Computed values

crystal  space group  system  theory  cell volume per atom [Å3/atom]  measured
SeTe  C2/m  -2% biaxial strain in the (001) plane  r2SCAN+D3(BJ)  29.9  -
Li₂HgSiSe₄  C2, #5  -  HSE06  24.4  -
Sc3AlN4  P21/m  -  optB88-vdW  10.7  -
Zr-Au-In compound ZrAuIn  P4₂/mmc, #131  -  PET-OMAD-S (machine-learned potential)  22.9  -
PtRu  R-3m  -  OFR2  14.2  -
cubic HfO2  Fm-3m  -  rVV10+U  11.2  volume 11.15 Å³/atom (diffraction)
barium calcium titanium oxide BaCaTi₂O₆  Amm2, #38  under biaxial strain of +1.5% in the (010) plane  r2SCAN  12.5  -
Zr₆CBi  R3̄, #148  -  HSE06  21.3  -
NbMn2Fe  P4/mmm  -  PBEsol  12.4  -
C₅H₄O₃  P2₁/c, #14  P = 4 GPa  HSE06+D3  8.3  C5H4O3 (P21/c) at ambient pressure: volume 10.32 Å³/atom (293 K, diffraction)
MnAu3Ga  P21/m  -  SevenNet-0 (machine-learned potential)  17.1  -
Ta-Cu-In compound TaCu₂In  P4/mmm, #123  -  PBEsol  15.2  -
Hf₂CN₄  P3̄m1, #164  -  SCAN+rVV10  12.0  -
Co-Ga-In compound Co₃Ga₂In₂  R3̄m, #166  -  r2SCAN  14.8  -
Pt-Ag-Ni compound Pt₃AgNi₄  P2/m, #10  -  PBEsol  13.1  -
AuAlGeSe4  I-4  -  HSE06  25.1  -
Ta2Ru  C2/m  -2.4% uniaxial strain along [100]  PBEsol  16.1  -
barium calcium molybdenum oxide Ba₂CaMoO₆  I4/m, #87  -  PBEsol  14.5  Ba2CaMoO6 (Fm-3m): volume 14.71 Å³/atom (diffraction)
C₆H₉N₅Pd  P1̄, #2  P = 4 GPa  rVV10  8.5  C6H9N5Pd (P-1) at ambient pressure: volume 10.02 Å³/atom (150 K, diffraction)
Cd2Pb  Fm-3m  -  vdW-DF-cx  28.6  -
C5H3Br2N  Fmm2  -  PET-MAD-S 1.6+D3(BJ) (machine-learned potential)  14.4  -
WMoSSe₂Te  P3m1, #156  under biaxial strain of +1% in the (0001) plane  r2SCAN+D3(BJ)  21.3  -
Cu₂GeSe₃  Cm, #8  -  r2SCAN  21.8  Cu2GeSe3 (Cc): volume 21.48 Å³/atom (293 K, diffraction)
Cd₆S₂SeTe₃  C2/m, #12  -  r2SCAN  24.7  -